DFT results

We ran r2SCAN+U on CrF₄Li [P2₁/c] and found that its mass per unit volume is 3.54 g/cm3 and its energy relative to the most stable decomposition products is 1 meV/atom. We ran r2SCAN+rVV10 on F₅RbTi [I4/mmm] and found that its mean atomic volume is 16.9 Å³/atom. We ran r2SCAN+D4 on BiCl₃ [P1̄] and found that its mean atomic volume is 28.6 Å³/atom. As measured, BiCl3 (Pna21) has a volume of 27.58 Å³/atom (diffraction). When FO₂Sb [P2₁/c] is calculated with r2SCAN+rVV10, the net magnetic moment μ is 0.00 Bohr magnetons per atom. We ran r2SCAN+U on Cl₂Mn [Pbcn] and found that its theoretical E_gap is 4.26 eV. When B₃MoSc [Cmcm] is calculated with r²SCAN, the mass per unit volume is 5.79 g/cm3, the crystal binding energy relative to isolated atoms is 6.40 eV/atom and the density of states at the Fermi level is 0.18 per eV per atom. We ran r²SCAN on Cs₄O₄Th [I4/mmm] and found that its mass per unit volume is 6.75 g/cm3 and its crystal binding energy relative to isolated atoms is 4.28 eV/atom. When SiBPO6 [P1] is calculated with r²SCAN, the enthalpy of formation is -2.61 eV/atom. We ran r²SCAN on As₈Li₅Zr₆ [R3̄m] and found that its shear modulus μ is 54 GPa and its Young's modulus E is 135 GPa. When F₅RbTl₄ [I4/m] is calculated with PBE0, the theoretical smallest valence-to-conduction band separation at the same k-point is 4.58 eV, the mass per unit volume is 7.29 g/cm3 and the energy relative to the most stable decomposition products is 48 meV/atom. We ran r2SCAN+U on Fe₃O₁₂V₂W [Cc] and found that its enthalpy of formation is -2.02 eV/atom. We ran r2SCAN+rVV10 on CrEu₂O₄ [I4/mmm] and found that its enthalpy of formation is -3.10 eV/atom.